Compound & Symmetry & System & Method & Remark & Conduction band minimum below the vacuum level [eV] & lab value \\
\hline
InBAs$_{2}$(11$\bar{2}$0) slab & No. 160 & 5.7 Å film & revPBE+D3(BJ) & - & 3.8 & - \\
3R-WS2 & R3m & sheet, 1 layer & DFT-LDA & - & 4.0 & - \\
GaAl4As5 & Imm2 & (100) surface, 6.0 Å film & HSE06@PBE & - & 4.9 & - \\
Pb$_{6}$S$_{3}$SeTe$_{2}$(110) slab & No. 10 & 3.8 Å film & PBE0@PBE & - & 3.4 & - \\
sphalerite zinc selenide(110) slab & - & 7.9 Å film & DFT-LDA & - & 3.9 & electron affinity 4.12 eV ((110) face, photoemission ionisation energy minus band gap) \\
CdSe2O5 & C2/c & (001) surface, 7.8 Å film & PBEsol+D3 & - & 3.5 & - \\
InAl$_{3}$As$_{4}$(010) slab & No. 8 & 6.1 Å film & DFT-LDA & - & 5.0 & - \\
GaSb (gallium antimonide) & - & (110)-oriented film, about 11 Å thick & SCAN & - & 4.2 & - \\
InGaMgO4 & R3m & (11-20) surface, 8.3 Å film & PBE+D3 & - & 4.0 & - \\
In$_{2}$TeSe & No. 160 & two-dimensional structure, 2 layers & PBE+D4 & doubtful & 4.3 & - \\
stishovite (silica) & - & (100) surface plane, 4.2 Å film & HSE06@PBE & - & 3.8 & SiO2 (amorphous): electron affinity 0.9 eV (298 K) \\
Na$_{3}$LiS$_{4}$(11$\bar{2}$0) slab & No. 187 & 6.5 Å film & DFT-LDA & - & 3.1 & - \\